Calculated properties

According to rigid-ion Morse (force field), SnSiO4 (Cmmm, no. 65) ((010)-plane biaxial strain: +1%) has a lowest optical phonon at the zone centre (negative if imaginary) of -235.9 cm⁻¹.
According to DFT-PBEsol, a two-dimensional crystal of Ge2MoCrSe6 (remark: not the ground state) has a largest spin moment on one atom of 2.749 μB.
At the LAK level, MgGeN2 (R3m, no. 160) ((0001)-plane biaxial strain: -2%) shows an energy relative to the unstrained cell of 11.67 meV/atom and a mean in-plane stress, positive in tension of -7.817 GPa.
According to r2SCAN+D3(BJ), In8TeS3Se4 (P3m1) has a volume of 29 Å³/atom.
According to SevenNet-0 (machine-learned potential), RuCo2PtSi8 (R3m) (-1% biaxial strain in the (0001) plane) has a volume of 14 Å³/atom.
At the DFT-HSE06 level, a two-dimensional crystal of TaTeSe shows a calculated band gap of 0.0 eV.
According to SevenNet-0 (machine-learned potential), wurtzite AlSb (P6_3mc, no. 186) (Cmc21 symmetry before relaxation) has an energy relative to the rocksalt structure of -174.3 meV/atom.
At the DFT-PBEsol level, cubic GeS (Fm-3m, no. 225) (remark: doubtful: it includes the strain energy of another functional's geometry) shows an energy of formation of -0.3 eV/atom. When GeS (Pnma) is measured, the formation enthalpy is -69 kJ/mol, or -0.358 eV/atom (298 K).
According to MACE-MPA-0 (machine-learned potential), Ti2YLaO6 (P-3m1, no. 164) has a bulk modulus of 147 GPa.
At the DFT-PBE level, SnZn4SiO8 (I-4, no. 82) (remark: doubtful) shows a hole mass (harmonic mean over directions) of 3.163 m_e.
At the DFT-PBE level, TaNb4C2N3 (P-6m2, no. 187) shows an energy of formation of -0.8 eV/atom.
According to DFT-PBE, B2 IrAl (Pm-3m) has a density of 13.24 g/cm³, a mean distance to the nearest neighbour of 2.614 Å, a lattice constant a of 3.018 Å and a mean distance from the Ir site to its 8 nearest neighbours of 2.614 Å. When it is measured, the density is 13.709 g/cm³ (X-ray) and a = 2.987 Å.
At the PBE+D3(BJ) level, ZrPtS2Se2 (Pm) shows a calculated band gap of 0.3 eV.
According to DFT-r2SCAN, Sn2CdAu (P-3m1, no. 164) ((10-10)-plane biaxial strain: -3%) has a density of states within about 0.2 eV of the Fermi level of 0.328 states/eV per atom.
According to DFT-PBE, Sc5N4P (I4/m, no. 87) ((001)-plane biaxial strain: +1.5%) has a volume of 13 Å³/atom.
According to rev-vdW-DF2, ZrTe2 (P-3m1) has a lowest optical phonon at the zone centre (negative if imaginary) of 99.39 cm⁻¹.